Compound	Symmetry	Case	Method	Remark	Result	lab value
HfTa3C2N2	P3m1	-	DFT-LDA	doubtful: it includes the strain energy of another functional's geometry	enthalpy of formation -0.86 eV per atom	-
ZrHf4N5	I4/m	-	DFT (PBEsol)	-	enthalpy of formation -1.96 eV per atom	-
B1 SrO	-	-	DFT (PBE)	-	volume per atom 17.5 Å3/atom	volume = 17.19 Å³/atom (298 K, diffraction)
ScSbSeTe<sub>2</sub>	-	two-dimensional crystal	MACE-MPA-0 (machine-learned potential)	-	in-plane ⟨Y<sub>2D</sub>⟩ 50.54 N/m	-
WTiC	P3m1	-	PET-OMAD-S (machine-learned potential)	-	modulus of rigidity (Hill average) 102.8 GPa; VRH Young's modulus 268.5 GPa; second-order elastic constant C<sub>11</sub> 427.5 GPa; second-order elastic constant C<sub>12</sub> 132.1 GPa; second-order elastic constant C<sub>13</sub> 135.3 GPa; second-order elastic constant C<sub>33</sub> 412.9 GPa	-
NiPt<sub>3</sub>Zr<sub>4</sub>Ge<sub>4</sub>	R3m	-	r2SCAN meta-GGA	-	enthalpy of formation -1.05 eV per atom	-
ScHS<sub>2</sub>	Cmc2<sub>1</sub>	(010) plane strained biaxially by +1.5%, remaining dimensions unchanged	PBE+D3(BJ)	-	mean distance to the closest neighbouring atom 1.965 angstrom; d<sub>min</sub>(S–first shell) 1.365 angstrom; distance from S to its farthest first-shell neighbor 2.610 angstrom	-
NbP	I4<sub>1</sub>md	-0.75% (110) biaxial strain	DFT (PBEsol)	-	volume per atom 15.4 Å3/atom	-
NbCrS<sub>4</sub>	-	two-dimensional crystal	DFT-LDA	-	density of electronic states g(E) within roughly 0.4 eV on either side of the Fermi level 0.471 states/eV per atom; highest spin magnetic moment among all atomic sites 2.187 Bohr magnetons	-
Cd<sub>2</sub>PI	P3m1	+1% uniaxial strain parallel to [11-20]	MACE-MPA-0 (machine-learned potential)	without LO-TO splitting	highest optical phonon frequency at Γ 294 cm^-1	-
CdHgSTe	R3m	-	PET-OMAD-S (machine-learned potential)	-	wavenumber of the lowest-lying optical phonon at the Brillouin zone centre (negative if imaginary) 19.78 cm^-1	-
IrO<sub>2</sub>	-	two-dimensional crystal	DFT (PBE)	-	vacuum work function 6.40 eV	-
CaCdF4	P4/mmm	+1.6% biaxial strain in the (100) plane, other dimensions held	GW (G₀W₀@PBEsol)	-	computed VBM–CBM gap 6.79 eV	-
Na<sub>4</sub>K<sub>4</sub>SiGe<sub>3</sub>As<sub>8</sub>	C2	-2.4% (001) biaxial strain	DFT (PBE)	-	volume per atom 28.3 Å3/atom	-
Re<sub>5</sub>Nb	Cmmm	-	PET-OMAD-S (machine-learned potential)	-	volume per atom 15.1 Å3/atom	-
K3BrI2	P4/mmm	-	DFT-LDA	-	enthalpy of formation -1.86 eV per atom	-
ZnHg<sub>2</sub>Te<sub>3</sub>	C2	-	DFT (PBE)	-	bulk modulus 16 GPa	-
delafossite CuYO<sub>2</sub>	R-3m	-0.5% uniaxial strain parallel to [0001]	DFT (PBE)	without LO-TO splitting	highest optical phonon frequency at Γ 656 cm^-1	-
CdCsAs<sub>3</sub>O<sub>6</sub>	R3	-	r2SCAN meta-GGA	-	enthalpy of formation -1.40 eV per atom	-
Pb<sub>2</sub>Mo	P6<sub>4</sub>22	-1.5% uniaxial strain parallel to [1-100]	DFT (PBEsol)	-	lattice constant a 5.379 angstrom; c-axis lattice parameter 7.577 angstrom; calculated density 13.26 g/cc; mean distance to the closest neighbouring atom 2.956 angstrom; d<sub>min</sub>(Pb–first shell) 2.954 angstrom; distance from Pb to its farthest first-shell neighbor 3.783 angstrom	-
Ru<sub>2</sub>TaBa<sub>3</sub>O<sub>9</sub>	P4/mmm	-	SevenNet-l3i5 (machine-learned potential)	not the ground state	bulk modulus 147 GPa	-
Fe<sub>4</sub>Ti<sub>2</sub>O<sub>9</sub>	Cc	-	r2SCAN meta-GGA	-	net magnetic moment μ 0.00 Bohr magnetons per atom	-
Mn<sub>2</sub>Li<sub>6</sub>O<sub>7</sub>	C2/m	-	PBE+U	-	highest spin magnetic moment among all atomic sites 3.050 Bohr magnetons	-
cubic perovskite TiPbO<sub>3</sub>	-	Pmmm initial structure	rVV10	-	volume per atom 12.6 Å3/atom	TiPbO3 (P4mm): volume = 12.68 Å³/atom (298 K, diffraction)